[hybrid DFT (HSE06)] FeIr2Zn (R-3m, No. 166), parallel magnetic moments: calculated E_gap = 0.00 eV
[HSE06@PBE] alpha-cristobalite SiO2 (P41212): calculated E_gap = 7.41 eV [measured: SiO2 (quartz, P3121): band gap = 9.0 eV (approximate)]
[hybrid DFT (HSE06)] BaAl2O4 (P6322), +2.4% biaxial strain in the (0001) plane: calculated E_gap = 5.36 eV [measured: unstrained BaAl2O4 (P63): band gap = 5.8 eV (approximate)]
[DFT-PBEsol] WAg (Pm-3m, No. 221), pressure: 6 GPa: calculated E_gap = 0.00 eV
[HISS] Nb2RuAg3 (P6_3/mmc, No. 194): calculated E_gap = 0.00 eV
[DFT-PBEsol] Ba2HgSbBi (Cmc2_1, No. 36), (001) biaxial strain, ε = +0.75%: calculated E_gap = 0.00 eV
[DFT-PBEsol] B1 scandium nitride, under biaxial strain of +1.5% in the (110) plane, other dimensions fixed: calculated E_gap = 0.00 eV [measured: unstrained ScN (Fm-3m): band gap = 0.9 eV]
[PBEsol+DMFT] V2Pt6B (Fm-3m): calculated E_gap = 0.00 eV
[rev-vdW-DF2] Zr6PdBi2 (P-62m, No. 189): calculated E_gap = 0.00 eV
[DFT-PBEsol] ZrFeC2 (P4/nmm, No. 129): calculated E_gap = 0.00 eV
[WC] BeZrIrAl (F-43m, No. 216): calculated E_gap = 0.49 eV
[TASK] Ga4Al4Te3SeS4 (P3m1): calculated E_gap = 1.95 eV
[DFT-PBEsol] CoNiCu3 (Imm2, No. 44), shear strain of +5.4% between the [001] and [010] directions: calculated E_gap = 0.00 eV
[HSE12s] Ba3LaAg4 (P4/mmm): calculated E_gap = 0.00 eV
[r2SCANh] Sr3Ca3As4N2 (P-62m): calculated E_gap = 0.87 eV
[hybrid DFT (HSE06)] YRh2Zn3 (P6/mmm, No. 191): calculated E_gap = 0.00 eV
[r2SCAN+D3(BJ)] Ti2VSSe5 (P3m1), +3% shear strain between [11-20] and [1-100]: calculated E_gap = 0.00 eV
[BLYP] IrCo2CuAl4 (R-3m, No. 166): calculated E_gap = 0.00 eV
[DD-r2SCANH] ScAl6GaN8 (P3m1): calculated E_gap = 4.58 eV
[mTASK] Bi2CF2 (P-3m1, No. 164) (remark: doubtful: so small a gap may close between the k-points): calculated E_gap = 0.07 eV
[hybrid DFT (HSE06)] ordered Cd0.5Zn0.5S0.5Se0.5 (R3m, No. 160), shear strain of +1.12% between the [1-100] and [0001] directions: calculated E_gap = 1.80 eV [measured: Cd0.5Zn0.5S0.5Se0.5 (wurtzite, P63mc): band gap = 2.43 eV (film, 300 K, optical transmission)]
[LAK] Ruddlesden-Popper Sr2SnO4 (I4/mmm): calculated E_gap = 3.69 eV [measured: Sr2SnO4 (Cmce): optical gap = 4.6 eV (roughly, at an unstated temperature, by optical absorption)]
[GW (G0W0 from HSE06)] manganese bromide (MnBr2) (C2/m, No. 12): calculated E_gap = 5.76 eV [measured: MnBr2 (P-3m1): band gap = 5.1 eV (film, 2 layers, 1.7 K, scanning tunnelling spectroscopy)]
[hybrid DFT (HSE06)] CsGaSe3 (Cc), +4.5% shear strain between [100] and [010]: calculated E_gap = 2.84 eV [measured: CsGaSe3 (P21/c): optical gap = 2.17 eV (at an unstated temperature, by diffuse reflectance, on a powder)]